Calculated properties

Q: What does optB88-vdW give for a two-dimensional (2D) nanosheet of WS₂ (remark: without LO-TO splitting)?
A: The highest optical phonon frequency at Γ is 421 cm^-1.

Task: estimate the PBEsol result for Ti2PdPt in Pmm2.
Answer: ΔHf -0.8 eV per atom

Task: estimate the PBEsol result for AuCu3-type YIn₃.
Answer: atomic volume 24 Å3/atom
In the lab, it shows a volume of 24.33 Å³/atom (diffraction).

Task: estimate the HSE06 result for Cu₄OS in P4̄3m.
Answer: calculated energy gap 2.4 eV

Q: What does PET-OMat-S (machine-learned potential) give for bcc Fe in Im3̄m (+2% (001) biaxial strain)?
A: The E_strained − E_unstrained is 6.276 meV per atom and the average in-plane normal stress (+ tensile, − compressive) is 4.308 GPa.

Q: What does LDA give for ordered Cd₀.₅Zn₀.₅O in R3̄m?
A: The structural energy difference relative to the Pmc21 form is -20.21 meV per atom.

Q: What does PBEsol give for MnNiO₂ in P2/m?
A: The magnetic moment is 0.0 μB per atom.

Q: What does PBE+D3 give for CuPt-type In₀.₅Al₀.₅P?
A: The elastic-constant Debye temperature TD is 375.2 K.

Q: What does LDA give for TiSiO4 in Cmmm (on the lattice of SnSiO4)?
A: The mean distance to the closest neighbouring atom is 1.863 Å and the average distance from the Ti site to its 6 nearest neighbors is 1.981 Å.

Task: estimate the MACE-MPA-0 (machine-learned potential) result for TaNb3O8 in Cmmm.
Answer: atomic volume 12 Å3/atom

Task: estimate the SevenNet-0 (machine-learned potential) result for Ta2Nb3C2N3 in Amm2.
Answer: bulk modulus B 286 GPa

Task: estimate the r2SCAN+rVV10 result for ScNbCS in R3m.
Answer: density of states within about 0.2 eV of the Fermi energy 0.275 states/eV per atom and mean carrier speed at the Fermi energy 3.241 10⁵ m/s

Task: estimate the MS2 result for Cs₂CaSnBr₆ in P4/mmm.
Answer: calculated energy gap 1.4 eV

Q: What does PBEsol give for AlNO₄ in I4̄ (remark: without LO-TO splitting)?
A: The highest optical phonon frequency at Γ is 941 cm^-1.

Task: estimate the PBEsol result for ordered GaSb₀.₂₅As₀.₇₅ in P4̄3m (remark: doubtful: the k-mesh, or the interpolation on it, may be too coarse).
Answer: Vickers hardness (empirical model) 3.625 GPa, longitudinal sound speed in the polycrystalline material 4.163 km/s, polycrystalline transverse sound velocity 2.114 km/s and elastic-constant Debye temperature TD 244.0 K

Q: What does LAK give for ordered Sn₀.₁Si₀.₄Ge₀.₅ in Cm?
A: The electron effective mass m* is 0.26 m_0.

Q: What does PBEsol give for a two-dimensional (2D) nanosheet of TaMoSe₄?
A: The mean distance to the closest neighbouring atom is 2.544 Å, the vertical distance between the top and bottom atoms is 3.338 Å, the a-axis lattice constant is 3.357 Å, the cell parameter along the b axis is 5.814 Å and the average distance from the Mo site to its 6 nearest neighbors is 2.539 Å.

Q: What does PBEsol give for Co₂InCu in Cm?
A: The density of states within about 0.2 eV of the Fermi energy is 1.002 states/eV per atom, the mean carrier speed at the Fermi energy is 2.329 10⁵ m/s, the spin polarization near EF is -56.57 % and the maximum atom-resolved spin moment is 1.480 μ_B.

Task: estimate the CHGNet 0.3.0 (machine-learned potential) result for FeCoPdNi in Pmmm (+3% (100) biaxial strain).
Answer: E_strained − E_unstrained 3.771 meV per atom and average in-plane normal stress (+ tensile, − compressive) 1.472 GPa

Q: What does PBE0 give for WZ InP?
A: The calculated Eg^dir is 2.312 eV.
As measured, InP (P63mc) has a band gap of 1.42 eV (nanostructure, 300 K, photoluminescence).

Q: What does r2SCAN give for ZrSi₅C₂Ge₄ in Cm?
A: The atomic volume is 18 Å3/atom.

Q: What does PBEsol give for B2 RuGa in Pm-3m (remark: doubtful: it includes the strain energy of another functional's geometry)?
A: The ΔHf is -0.3 eV per atom.
Measurements on RuGa (Pm-3m) find a formation enthalpy of -70.8 kJ/mol (give or take 0.024, by direct synthesis calorimetry).

Q: What does PBE give for In2O3 in P-3m1?
A: The atomic volume is 13 Å3/atom.
In experiments on In2O3 (R-3c), the volume is 12.61 Å³/atom (diffraction).

Q: What does GFN1-xTB (tight binding) give for WMoS₂Se₂ in P6̄m2?
A: The reciprocal of the direction-averaged inverse hole effective mass is 1.048 m_0, the G_VRH is 29.96 GPa, the Young's modulus E in the Hill approximation is 75.84 GPa, the single-crystal elastic constant C11 is 166.7 GPa and the single-crystal elastic constant C12 is 31.82 GPa.